First-principles data

crystal & symmetry & case & experiment & method & remark & result \\
\hline
PdTe2 & Pa-3 & - & PdTe2 (Cd(OH)2 (C6) type, P-3m1): density 8.33 g/cm³ (single crystal, pycnometry) & r²SCAN & - & cell parameter a 6.669 Å; density ρ 8.098 g/cm^3; mean nearest-neighbour distance 2.762 Å; smallest interatomic separation 2.762 Å \\
VPtSi(110) slab & F$\bar{4}$3m & 10.2-Å-thick slab & - & PET-OMat-S (machine-learned potential) & - & specific surface energy 1.7 J/m² \\
Mg$_2$CdZnO$_4$ & P4mm & point defect P$_{O}$ (next to 1 Cd, 1 Mg and 4 Zn), 1/16 substitution & - & MACE-MPA-0+D3(BJ) (machine-learned potential) & - & substitution energy 3.7 eV \\
Ge$_3$Si$_5$ & Pm & - & - & GFN1-xTB (tight binding) & - & bulk elastic modulus 79 GPa \\
MoAsBr & R3m & atomically thin sheet, number of layers: 1 & - & HSE06@PBE & doubtful & E$_{vac}$ − E$_{CBM}$ 4.7 eV \\
TeSe$_5$ & C2 & - & - & GGA-PBEsol & - & volume 25 Å^3/atom \\
delta-GaSe & P6$_3$mc & atomically thin sheet, number of layers: 1 & GaSe (phase not stated): ionisation energy 5.4 eV & rev-vdW-DF2 & - & VBM depth below vacuum 6.0 eV \\
MgO & F-43m & (110) surface, 21.2 Å film & MgO (Fm-3m): mean surface energy 1 J/m² (298 K, in vacuum or inert gas) & MS2 & doubtful: it includes the strain energy of another functional's geometry & specific surface energy 1.5 J/m² \\
TaNbC$_2$(10$\bar{1}$0) slab & P$\bar{3}$m1 & 13.5-Å-thick slab & - & r²SCAN+SOC & doubtful: it includes the strain energy of another functional's geometry & specific surface energy 2.2 J/m² \\
V$_2$CO$_2$ & I$\bar{4}$m2 & atomically thin sheet, 3 ML & - & r²SCAN+rVV10 & doubtful & work function Φ 5.6 eV \\
WMo$_3$SeS$_5$Te$_2$ & Pm & - & - & optB88-vdW & doubtful: the gap is so narrow that the bands may be inverted & harmonic mean of the directional hole effective masses 2.767 m0 \\
FePCl & Pmn2$_1$ & - & - & GGA-PBE & - & ΔE$_f$ -0.4 eV/atom \\
layered hexagonal AlN(11$\bar{2}$0) slab & P6$_3$/mmc & 9.9-Å-thick slab & - & GGA-PBE & - & mean nearest-neighbour distance 1.894 Å; film thickness measured between the outermost atomic centers 8.359 Å; smallest interatomic separation 1.873 Å \\
Nb6PbSn & Pm-3 & neutral Nb-on-Sn antisite, 32-atom cell & - & GGA-PBE & - & D(E) averaged from about 0.4 eV below to about 0.4 eV above E$_F$ 0.985 states/eV per atom \\
bcc Cr & - & - & volume 11.99 Å³/atom (diffraction) & MACE-MPA-0 (machine-learned potential) & - & volume 12 Å^3/atom \\
PtNiAl$_2$ & Pmn2$_1$ & - & - & GGA-PBEsol & - & cell parameter a 4.122 Å; lattice constant b 5.132 Å; unit cell dimension c 5.145 Å; density ρ 9.390 g/cm^3; mean nearest-neighbour distance 2.492 Å; smallest interatomic separation 2.457 Å \\